{"formula": "GeSi3C3Sn", "sg": "P3m1", "case": "neutral vacant silicon site (Va_Si) (site 1 of 3), 32-atom simulation cell, with respect to the elemental phases", "xc": "DFT (PBEsol)", "remark": "doubtful: it includes the strain energy of another functional's geometry", "formation energy [eV]": 4.0}
{"formula": "HfTaNbC3", "sg": "Imm2", "case": "(010) surface, film 4.5 angstroms in thickness", "xc": "DFT (PBEsol)", "work function [eV]": 3.3}
{"formula": "La4TeS3O4", "sg": "Cm", "xc": "DFT (PBE)", "density [g/cm³]": 5.634, "mean distance to the nearest neighbour [Å]": 2.354, "lattice constant a [Å]": 6.037, "lattice constant b [Å]": 13.59, "lattice constant c [Å]": 6.061, "β of the conventional cell [°]": 90.16}
{"formula": "ScTaO4", "sg": "Pc", "case": "nitrogen atom occupying an oxygen lattice site (N_O) (site 1 of 4), with 12.5% nitrogen", "xc": "DFT (r2SCAN)", "lattice constant a [Å]": 5.085, "lattice constant b [Å]": 5.103, "lattice constant c [Å]": 5.164, "mean distance from the doped site to its 4 nearest neighbours [Å]": 2.224, "change in volume per atom [%]": 1.169}
{"formula": "CsI3", "sg": "Pnma", "case": "(001) surface, film 15.1 angstroms in thickness", "xc": "DFT (PBEsol)", "calculated smallest direct gap [eV]": 1.958, "experiment": "bulk CsI3 (Pnma): band gap = 1.79 eV (single crystal)"}
{"formula": "MnBi2Te4", "sg": "R-3m", "case": "2D form, layer count 1", "xc": "vdW-DF-cx", "magnetic moment [μB/atom]": 0.7}
{"formula": "Si2CO2", "sg": "I-4m2", "case": "sheet, 2 layers", "xc": "PBE+D3(BJ)", "calculated band gap [eV]": 2.7}
{"formula": "Nb2Cr2CN", "sg": "P4mm", "case": "(110) surface, film 4.3 angstroms in thickness", "xc": "optB88-vdW", "work function [eV]": 4.0}